Simulation summary

[GGA-PBEsol] PaSc₃ in P6̄m2: V/N = 23.3 Å3/atom
[r2SCAN+U] Y₂FeCrO₆ in P2₁/c: V/N = 11.1 Å3/atom
[r²SCAN] dicobalt silicide in P6̄2m: V/N = 11.1 Å3/atom; vs measured: Co2Si (Pnma): volume 10.89 Å³/atom (diffraction)
[r²SCAN] Lu₂MgS₄ in Pnma: V/N = 21.9 Å3/atom; vs measured: Lu2MgS4 (Fd-3m): volume 23.44 Å³/atom (diffraction)
[GGA-PBEsol] ZrWSi in Pnma: V/N = 16.5 Å3/atom
[r²SCAN] Cs2MgCl4 in I4/mmm: V/N = 31.6 Å3/atom; vs measured: Cs2MgCl4 (Pnma): volume 34.72 Å³/atom (diffraction)
[r²SCAN] Mn2CoGe5 in P-4n2: V/N = 14.5 Å3/atom
[r²SCAN] half-Heusler VCoSb: V/N = 16.4 Å3/atom